Calculated properties

Compound & Space group & System & Theory & Remark & Result & experiment \\
\hline
Sr$_2$Ta$_2$O$_7$ (strontium pyrotantalate) & Fd$\bar{3}$m, cubic & same cell size and shape as Ca$_2$Ta$_2$O$_7$ & PBE & - & lowest zone-centre optic mode frequency (negative when imaginary) 60.05 cm-1; one-third of the trace of the high-frequency dielectric tensor 4.947; polarization-averaged long-wavelength refractive index 2.224; double refraction (n$_e$ − n$_o$) 0.000 & - \\
Hf$_3$Mo$_2$CrN$_6$ & P3m1, trigonal & uniaxial strain ∥ [11$\bar{2}$0]: +1% & PBEsol & not the ground state & net spin moment 0.17 μB/atom & - \\
Nb$_2$MoSi$_6$ & C222, orthorhombic & -1.5% biaxial strain parallel to (001) & r²SCAN & - & first-shell Nb bond distance (max.) 2.745 Å; strain component in the direction normal to (001) 0.727 % & - \\
Na$_4$SnO$_3$ & Cc, monoclinic & -2.4% biaxial strain parallel to (100) & r²SCAN & - & volume per atom 15.9 Å³/atom & - \\
BiSbTe2 & P3m1 & -3.6% biaxial strain in the (0001) plane, other dimensions held & PBE+D3(BJ) & - & computed bandgap 0.00 eV & - \\
Mo3TiS5Se3 & P3m1 & - & GFN1-xTB (tight binding) & doubtful: it relaxed to a cell whose proportions differ from the given one's by over 8% & computed bandgap 0.13 eV & - \\
Sn$_4$ZrSe$_9$Te & P3m1, trigonal & - & vdW-DF-cx & - & computed bandgap 0.00 eV & - \\
AgAu3O2 & R-3m & +1.5% biaxial strain in the (0001) plane & revPBE & - & electron effective mass 0.95 m₀ & - \\
SnGeN2 & R3m & - & PBE & - & static dielectric constant κ 11.2 & - \\
gamma-InSe & R3m & -1.6% uniaxial strain along [11-20] & LDA & doubtful: the gap is so narrow that the bands may be inverted & electron effective mass 0.05 m₀ & unstrained InSe (layered, R3m): electron mass 0.081 m_e (along c, cyclotron resonance) \\
HfNb$_3$S$_8$ & Cmmm, orthorhombic & - & PBE & - & computed bandgap 0.00 eV & - \\
Ba4BiSb & I4mm & -3% biaxial strain in the (001) plane & r²SCAN & doubtful & electronic DOS in a window of about ±0.2 eV centered on the Fermi energy 0.461 states/eV per atom & - \\